Simulation summary

| Crystal | Symmetry | experiment | Method | Remark | Average volume per atom [Å³ per atom] |
|---|---|---|---|---|---|
| ordered Co3Al1.5Ga2.5 | No. 6 | - | DFT-r2SCAN | - | 12.7 |
| Sc2InF7 | No. 65 | - | DFT-r2SCAN | - | 14.4 |
| Bi2Sb4S4Te5 | No. 8 | - | PET-MAD-S 1.6+D3(BJ) (machine-learned potential) | - | 29.9 |
| NiRh7Pd2 | No. 5 | - | HSEsol | doubtful | 13.7 |
| CdHg2S3 | No. 119 | - | DFT-PBEsol | - | 25.1 |
| ordered BaAl0.5Ga1.5O4 | No. 143 | - | SevenNet-0+D3(BJ) (machine-learned potential) | - | 15.9 |
| Au6In2BiSb3 | No. 6 | - | DFT-r2SCAN | - | 23.6 |
| Ca3Mg2Al | P4/mmm | - | DFT-PBEsol | - | 28.2 |
| Ca2HgBr6 | C2/m | - | r²SCAN+D3(BJ) | - | 31.4 |
| Ti5Re2Mo | Pmm2 | - | HSEsol | - | 15.5 |
| ordered RuPdSb0.5As0.5 | No. 115 | - | DFT-r2SCAN | - | 17.2 |
| Cs2GeF2Cl4 | No. 139 | - | DFT-r2SCAN | - | 28.4 |
| CdSn3Te4 | P4/mmm | - | DFT-PBEsol | - | 30.0 |
| ZrCl4 | No. 13 | volume = 27.82 Å³/atom (diffraction) | PET-OMat-S+D3(BJ) (machine-learned potential) | - | 27.7 |
| SrEuMg2Bi4 | No. 63 | - | MACE-MPA-0 (machine-learned potential) | - | 31.9 |
| In4Ga3Te6Se | No. 2 | - | r²SCAN+D3(BJ)-ATM | - | 27.0 |
| MgCd2HgSe4 | I-42m | - | DFT-r2SCAN | - | 28.4 |
| HfMoNb | No. 129 | - | DFT-r2SCAN | - | 18.4 |
| La2Se3 | P21/m | - | DFT-r2SCAN | - | 30.7 |
| VWGe4 | No. 12 | - | DFT-r2SCAN | - | 14.8 |
| HfSn2GeO8 | No. 65 | - | MACE-MPA-0 (machine-learned potential) | - | 11.9 |
| ordered In0.25Ga0.75Sb | No. 221 | - | SevenNet-0 (machine-learned potential) | - | 25.7 |
| Mg4Nb4FeRu3Ni4 | P-43m | - | PET-OMat-S (machine-learned potential) | - | 14.7 |
| ZrTiC | No. 12 | - | DFT-r2SCAN | - | 15.3 |